Simulation summary

With RPBE, we obtain for Mg4 Nb2 O9 (P-3c1) a formation energy of -2.6 eV per atom. Experiment gives it a formation enthalpy of -4424 kJ/mol (powder, DSC heat of reaction of MgO with Nb2O5).

Calculations on argyrodite Ag8GeS6 with PBE+D3 yield a formation energy of -0.1 eV per atom. As measured, it has a formation enthalpy of -287.9 kJ/mol (powder, 298 K, EMF with Ag4RbI5 solid electrolyte).

Calculations on Ni3 Sn4 (C2/m) with r2SCAN+rVV10, corrected for spin-orbit coupling yield a formation energy of -0.2 eV per atom. Experiment gives it a formation enthalpy of -168 kJ/mol.

With HSE06, corrected for spin-orbit coupling, we obtain for Ga2 S5 Sn2 (Pna2_1) a formation energy of -0.6 eV per atom.

With SCAN, we obtain for barite (BaSO4) a formation energy of -2.5 eV per atom. In the lab, it shows a formation enthalpy of -1473.2 kJ/mol (298 K).

Calculations on Sb5O7I (P21/c) with vdW-DF3-opt2 yield a formation energy of -1.3 eV per atom.

With PBEsol, we obtain for Ge3 Na1 P3 (Pmc2_1) a formation energy of -0.2 eV per atom.

Calculations on rock-salt YbS (Fm-3m) with PBE+D3 yield a formation energy of -2.3 eV per atom. In experiments on it, the formation enthalpy is -97.9 kcal/mol (298 K).